DFT results

Crystal; Symmetry; Case; Functional; Calculated VBM–CBM gap [eV]; observed
HgZn2S3(100) slab; Imm2; 7.8 Å thick film; N12-SX; 2.79; -
ZnSnBi2(110) slab; I-42d; 9.1 Å thick film; HSE06; 0.25; -
CaPtSiGe2; I4mm; -; LDA; 0.00; -
Rb2KRhF6; Fm-3m; (110) surface, 9.4 Å film; HSE06; 4.26; -
Ti6MnP2; P-62m; -; PBEsol+DMFT; 0.00; -
LaLuRh5B4; Fmm2; -; WC; 0.00; -
Al5Se8(001) slab; F-43m; 15.6 Å thick film; HSE06; 0.00; -
MgNi2Al(110) slab; P4/mmm; 8.1 Å thick film; HSEsol; 0.00; -
In2Si2TeS5; -; sheet; HSEsol; 2.43; -
LuCuAs2; P4/nmm; (100) surface, 7.6 Å film; vdW-DF; 0.00; -
Cd5Se3Te2; I-4m2; (100) surface, 6.6 Å film; HISS; 2.36; CdSe0.6Te0.4 (hexagonal, P63mc): band gap 1.55 eV (film, optical absorption)
NpO2; Fm-3m; (110) surface, 7.5 Å film; HSE06; 2.31; NpO2 (Fm-3m): optical gap 2.85 eV (give or take 0.1, at room temperature, by optical absorption, on an epitaxial film)
MnFeGe; Pmmn; (010) surface, 5.7 Å film; r2SCAN; 0.00; -
ZrAg2(100) slab; I4/mmm; 7.0 Å thick film; HSEsol; 0.00; -
BaBiBO4(001) slab; C2/m; 12.8 Å thick film; HSE06; 4.68; -
CuIn3(110) slab; P2_1/m; 3.5 Å thick film; PBEsol; 0.00; -